When Cd2HgZnSe4 (No. 46) is calculated with Stillinger-Weber (force field), the shear modulus (Hill average) is 27.89 GPa, the Young's modulus (Hill average) is 71.93 GPa, the highest zone-centre vibration of the computed cell is 301.5 cm⁻¹, the energy relative to the Amm2 order is -0.834 meV/atom, the Poisson's ratio (Hill average) is 0.289 and the longitudinal speed of sound in a polycrystal is 3.858 km/s.
When inverse perovskite Ba3GeO (No. 62) is calculated with GW (G₀W₀@r2SCAN), the calculated smallest direct gap is 0.688 eV. When it is measured, the optical gap is 0.58 eV (at an unstated temperature, by diffuse reflectance, on a polycrystal).
We ran TM on WB4 (tungsten tetraboride) (No. 71) (+1.12% shear strain between [100] and [010]) and found that its density of states within about 0.2 eV of the Fermi level is 0.084 states/eV per atom, its energy relative to the unstrained cell is 1.011 meV/atom and its shear stress is 3.387 GPa.
We ran CHGNet 0.3.0 (machine-learned potential) on Rh (elemental rhodium) (No. 225) (+1% uniaxial strain along [110]) and found that its energy relative to the unstrained cell is 0.679 meV/atom and its uniaxial stress, positive in tension is 1.520 GPa.
When BaRu2Ge2 (Fddd) (-1.5% biaxial strain in the (010) plane) is calculated with r²SCAN, the lattice constant a is 6.381 Å, the lattice constant b is 10.71 Å, the lattice constant c is 12.43 Å, the density is 7.580 g/cm³, the mean distance to the nearest neighbour is 2.597 Å and the shortest distance from Ba to its first shell of neighbours is 3.461 Å.
When Ti4W5 (No. 139) is calculated with HSE06, the calculated band gap is 0.0 eV.
When Ca2MnWO6 (No. 14) is calculated with PBEsol+U, the largest spin moment on one atom is 4.452 μB. Experiment gives it an ordered moment of 4.91 μB (for Mn, 1.9 K, neutron powder diffraction).
We ran PET-MAD-S 1.6 (machine-learned potential) on HfPd2Cu (No. 139) and found that its elastic constant C44 is 75.87 GPa, its Poisson's ratio (Hill average) is 0.322, its longitudinal speed of sound in a polycrystal is 4.426 km/s, its transverse speed of sound in a polycrystal is 2.267 km/s and its elastic Debye temperature is 305.9 K.
When 51R-SiC (R3m) is calculated with r²SCAN, the mean electron mass is 0.47 electron masses. Experimentally, SiC (α, wurtzite, P63mc) has an electron mass of 0.6 m_e.
When FeCoNi6B4 (No. 38) (at 12 GPa) is calculated with r²SCAN, the lattice constant a is 4.109 Å, the lattice constant b is 7.008 Å, the lattice constant c is 6.910 Å, the density is 8.516 g/cm³, the mean distance to the nearest neighbour is 2.073 Å and the shortest distance from B to its first shell of neighbours is 2.017 Å.
When Ni5Al6 (No. 71) (+2% biaxial strain in the (001) plane, other dimensions held) is calculated with PBEsol, the density of states within about 0.4 eV of the Fermi level is 0.411 states/eV per atom, the energy relative to the unstrained cell is 10.89 meV/atom and the mean in-plane stress, positive in tension is 6.761 GPa.
We ran B3PW91 on CaInAlSe4 (I-4) (-1% biaxial strain in the (100) plane) and found that its calculated band gap is 3.6 eV.
When Ba3Cu (No. 65) is calculated with MACE-MPA-0 (machine-learned potential), the volume is 53 Å³ per atom.
We ran r²SCAN on Co3Cu4 (No. 160) and found that its energy of formation is 0.1 eV per atom.
When LaAuGa (No. 194) is calculated with SevenNet-l3i5 (machine-learned potential) (remark: without LO-TO splitting), the top optical phonon is 150 cm⁻¹.
We ran HSE06+BSE on Kr (P63/mmc) (+2% uniaxial strain along [1-100]) and found that its binding energy of the lowest direct exciton is 2.033 eV, its energy of the lowest bright exciton is 6.601 eV and its refractive index at 589 nm with excitons is 1.447. As measured, unstrained Kr (solid, Fm-3m) has an exciton binding energy of 1.5 eV (Frenkel exciton ground state) and a refractive index of 1.367 (at 589 nm, 67 K).